compound; symmetry; theory; remark; result; expt.
triclinic Cr₃V₂O₈; P1; r²SCAN; -; "mass per unit volume 5.00 g cm⁻³; ΔE vs. competing phases 45 meV per atom; E_coh per atom 5.76 eV per atom"; -
monoclinic SbTeI; C2/m; rev-vdW-DF2; -; magnetization M 0.00 μB/atom; -
olivine FePO4; Pnma; r²SCAN+rVV10; -; magnetization M 0.00 μB/atom; -
hexagonal NaHF₂; P6₃/mmc; HSE; -; theoretical smallest direct band-gap energy E_g,dir 7.96 eV; -
trigonal Cs₂Co₂O₅; P321; r²SCAN+U; -; "mass per unit volume 3.59 g cm⁻³; ΔE vs. competing phases 124 meV per atom"; -
tetragonal NaVO₂; I4₁/a; r²SCAN; -; "mass per unit volume 4.31 g cm⁻³; E_coh per atom 5.23 eV per atom"; -
cubic LiNbCo₂; Fm-3m; r²SCAN; -; magnetization M 0.00 μB/atom; -
monoclinic NaYHg₂O₄; C2/m; r²SCAN; -; ΔE_f -1.76 eV per atom; -
diaspore (AlO(OH)); Pnma; r²SCAN; -; "mass per unit volume 3.40 g cm⁻³; ΔE vs. competing phases -22 meV per atom; E_coh per atom 5.39 eV per atom"; density 3.4 g/cm³ (diaspore, specific gravity)
cubic BeH₂; I-43m; r²SCAN; -; ΔE_f -0.07 eV per atom; BeH2 (phase not stated): formation enthalpy -4.6 kcal/mol (298.15 K)
cubic CsBaCrF₆; F-43m; r²SCAN+U; the magnetic order is undecided; "maximum on-site magnetic moment 2.39 μB; magnetization 0.23 T; E(lowest non-FM order) − E(FM) 0.0 meV per magnetic atom"; -
orthorhombic KLaPtO₃; Pmmn; r²SCAN; -; magnetization M 0.00 μB/atom; -
tetragonal LiLaPtAs₂; P4/nmm; r²SCAN; -; magnetization M 0.00 μB/atom; -
tetragonal RbNbF₆; I4₁; GGA-PBE; -; theoretical bandgap 5.66 eV; -
CsSnH3; R3m; HSE; -; theoretical smallest direct band-gap energy E_g,dir 2.22 eV; -
monoclinic Na₃BiO₄; C2/c; GGA-PBE; -; V/N 13.6 A^3/atom; Na3BiO4 (P2/c): volume 13.08 Å³/atom (diffraction)
monoclinic ReIrSi₂; P2₁; HSE; -; theoretical smallest direct band-gap energy E_g,dir 0.46 eV; -
cubic CoCuAl₂; Fm-3m; r²SCAN; -; "maximum on-site magnetic moment 0.93 μB; magnetization 0.00 T; absolute value of the spin polarization at E_F 0.0 %; E(lowest non-FM order) − E(FM) -42 meV per magnetic atom"; -
orthorhombic Hf₃TeSe₂S₃; Cmc2₁; r²SCAN+rVV10; -; ΔE_f -1.57 eV per atom; -
orthorhombic NaAlS₂; Pna2₁; r²SCAN+rVV10; -; ΔE_f -1.41 eV per atom; -
YAcPdSe2S; Cmcm; HSE; -; theoretical bandgap 1.22 eV; -
triclinic LuHf₂TaO₈; P1; r²SCAN; -; V/N 11.8 A^3/atom; -
delafossite LuAgO₂; -; HSE; -; V/N 15.8 A^3/atom; -
rhombohedral MgMo₂O₇; R-3; r²SCAN+U; -; V/N 19.1 A^3/atom; MgMo2O7 (P21/c): volume 15.68 Å³/atom (diffraction)